| compound | space group | system | method | remark | result | experimental value |
|---|---|---|---|---|---|---|
| IrKS₂ | R3m | - | SOGGA11-X | - | lowest q = 0 optical phonon frequency ν_opt (minus sign if imaginary) 105.9 cm^-1 | - |
| A15 PtTi₃ | - | - | EAM (force field) | - | V/N 17.2 A^3/atom | volume 15.91 Å³/atom (diffraction) |
| CoAgCu3 | R3m | - | LDA | - | mean density of states in a window of roughly ±0.2 eV centred on E_F 0.658 states/eV per atom; electron spin polarization in an energy window around E_F -51.71 %; highest spin magnetic moment among all atomic sites 1.563 μ_B | - |
| TaMnIrAl | F-43m | - | HSE06 | - | calculated VBM–CBM gap 0.95 eV | - |
| In₇P₂As₅ | R3m | - | HISS | - | V/N 27.1 A^3/atom | - |
| MoN₂ | P6̄m2 | under biaxial strain of +1.5% in the (0001) plane | PBEsol on HSE06 bands+SOC | - | μ_n (directional avg., T = 300 K) 892.5 cm²/Vs; mean electron mobility in the plane of strain at 300 K 1062 cm²/Vs; μ_n (300 K, normal to strain plane) 553.1 cm²/Vs; isotropically averaged hole mobility (T = 300 K) 2479 cm²/Vs; average hole mobility in the strained plane at 300 K 1697 cm²/Vs; hole mobility μ_⊥ at 300 K (perpendicular to the strain plane) 4042 cm²/Vs | - |
| Bi₂Ca₄O | I4/mmm | sheared by +1.5% between the [100] and [001] axes | LDA (VWN) | - | calculated VBM–CBM gap 0.74 eV | - |
| Zn₃PI₃ | Pm | -1.2% [100] uniaxial strain | PET-OMat-S (machine-learned potential) | - | energy relative to the unstrained structure 0.749 meV/atom; uniaxial stress σ (positive in tension) -0.647 GPa | - |
| FeAsTe | P2₁/c | -3% [010] uniaxial strain | HSE06 | - | V/N 17.2 A^3/atom | - |
| Ti2Ni | I4/mcm | - | r²SCAN | - | V/N 14.7 A^3/atom | Ti2Ni (Fd-3m): volume 14.94 Å³/atom (diffraction) |
| Ag₂Ni₃Ba | P6/mmm | at the lattice parameters of BaPt₃Ag₂ | r²SCAN | - | lowest q = 0 optical phonon frequency ν_opt (minus sign if imaginary) 11.70 cm^-1 | - |
| Ag₃Pt₂Y | Imm2 | - | MACE-MPA-0 (machine-learned potential) | - | lowest q = 0 optical phonon frequency ν_opt (minus sign if imaginary) 31.18 cm^-1 | - |
| SnIrTiLi | F4̄3m | - | LDA | without LO-TO splitting | highest optical phonon frequency at Γ 425 cm^-1 | - |
| HgCdMg₂Te₄ | P3m1 | under biaxial strain of -1% in the (0001) plane | PBEsol | - | lowest q = 0 optical phonon frequency ν_opt (minus sign if imaginary) 20.67 cm^-1 | - |
| PtCo₃Sc₂ | R3̄m | - | LDA | - | calculated VBM–CBM gap 0.00 eV | - |
| NiIrSi | P4₂/mmc | - | PBEsol | - | B_0 233 GPa | - |